Within MACE-MPA-0 (machine-learned potential), WFeCo2P2 in Pmn21 is found to have a bulk modulus K of 209 GPa.

Within HSE06@PBE, a sheet of beta-GaSe in P63/mmc (2 layers) is found to have a theoretical E_gap of 2.37 eV. Experiment gives GaSe (P63/mmc) a band gap of 2.3 eV (film, 3 layers, 77 K, scanning tunnelling spectroscopy).

B2 RhAl was studied in r2SCAN meta-GGA, where its lattice parameter along the a axis equals 2.977 Å, its mass density equals 8.171 g/cm3, its average nearest-neighbor distance ⟨d_NN⟩ equals 2.579 Å and its average bond length from Rh to its 8 closest atoms equals 2.579 Å. In experiments on RhAl (Pm-3m), a = 2.98 Å (CsCl type) and the density is 8.1 g/cm³ (X-ray).

Within PET-OMat-S (machine-learned potential), Pt on the Pd site in ThCr2Si2-type BaPd2As2 (1 in 10) is found to have a substitution energy E_sub of 0.14 eV.

CoNiIn2 (110) in P4/mmm, #123 (4.4 Å film) was studied in GGA-PBEsol, where its average nearest-neighbor distance ⟨d_NN⟩ equals 2.633 Å, its separation of the film's two opposite outermost atomic planes equals 2.709 Å and its minimum interatomic distance equals 2.621 Å.

Within GGA-PBEsol, ScCrFeCoO6 in R3, #146 is found to have a mass density of 5.266 g/cm3, an average nearest-neighbor distance ⟨d_NN⟩ of 1.938 Å, a lattice parameter along the a axis of 5.030 Å, a cell parameter along the c axis of 13.29 Å, an average bond length from Cr to its 6 closest atoms of 1.967 Å and an average bond length from Sc to its 6 closest atoms of 2.105 Å.

Pd3PtGeSi3 in Pm, #6 was studied in DFT-LDA (remark: doubtful: it includes the strain energy of another functional's geometry), where its Pt4GeSi3–Pd4GeSi3 mixing energy (Pm endmembers as reference) equals -8.818 meV/atom.

Within HSE06 hybrid DFT, a 2D slab of In3AlGa2Se3Te3 (remark: doubtful: it includes the strain energy of another functional's geometry) is found to have an alloy formation energy referenced to the corresponding InGaSeTe and InAlSeTe sheets of -2.852 meV/atom.

ordered Si0.5Sn0.5 (11-20) in P63mc, #186 (6.3 Å film, hydrogen-capped) was studied in r2SCAN meta-GGA, where its electron affinity (EA) equals 2.97 eV.

Within GGA-PBE, CoFe in R-3m (remark: doubtful) is found to have a density of states N(E) averaged over approximately E_F ± 0.4 eV of 0.689 states/eV per atom and a spin polarization near the Fermi level of -57.16 %.

Fe on the Nb site in NbMoSe3Te in P3m1, #156 (1 in 4) was studied in GGA-PBEsol (remark: doubtful: it includes the strain energy of another functional's geometry), where its substitution energy E_sub equals 1.28 eV.

HfO2 (001) in Pbca, #61 (15.3 Å film) was studied in HSE06@PBE, where its electron affinity (EA) equals 2.99 eV. Experimentally, HfO2 (phase not stated) has an electron affinity of 2.7 eV.

Within r²SCAN+D3(BJ), Hf substituting for Ti (14-fold site) in Ti in Cmmm (under +3% of biaxial strain in the (10-10) plane, 8.33% Hf) is found to have a density of states N(E) averaged over approximately E_F ± 0.4 eV of 0.990 states/eV per atom.

C on the N site in WC-type NbN (under -0.5% of biaxial strain in the (0001) plane, 1 in 27) was studied in GGA-PBE, where its density of states N(E) averaged over approximately E_F ± 0.4 eV equals 0.164 states/eV per atom.

CsCdBr3 (10-10) in P63/mmc, #194 (19.8 Å film) was studied in GGA-PBEsol, where its theoretical smallest valence-to-conduction band gap at the same k-point equals 2.964 eV. Experimentally, bulk CsCdBr3 (P63/mmc) has an optical gap of 4.1 eV (experimental value quoted from earlier work).

Ti6Si6C11As in P3m1 (middle pair) was studied in GGA-PBEsol, where its pair binding energy (negative = bound) equals -0.860 eV.

Within RPBE, the (001) surface of MgPb in C2/m (5.4 Å film) is found to have a work function φ of 3.85 eV.

MgZnSe2 in P63mc was studied in GGA-PBE, where its bulk modulus K equals 51 GPa.

Within GGA-PBE, CoNiF4 in Cmmm, #65 is found to have a total magnetic moment per atom of 0.83 μ_B/atom.

The (11-20) surface of w-BN in P63mc (11.5 Å film) was studied in GGA-PBE, where its average nearest-neighbor distance ⟨d_NN⟩ equals 1.522 Å, its separation of the film's two opposite outermost atomic planes equals 10.13 Å and its minimum interatomic distance equals 1.417 Å.

Within PET-MAD-S 1.6 (machine-learned potential), rocksalt CaTe (110) (15.6 Å film) is found to have a surface energy σ of 0.70 J/m^2.

Within DFT-LDA, Mn on the Ir site in A15 V3Ir (1 in 8) is found to have a substitution energy E_sub of 1.15 eV.

Within DFT-LDA, Cd substituting for Ga in Ti2GaAs3 in P-6m2 (1 in 4) is found to have a density of states N(E) averaged over approximately E_F ± 0.4 eV of 0.524 states/eV per atom.

antifluorite Li2Te (111) (14.9 Å film) was studied in PBE+D3(BJ)+SOC, where its IP equals 4.14 eV.